How well do first-principles methods describe C14H22 (P21/c)?

Volume: calculated: r²SCAN+rVV10 7.98 Å³/atom | lab: 8.55 Å³/atom (173 K, diffraction)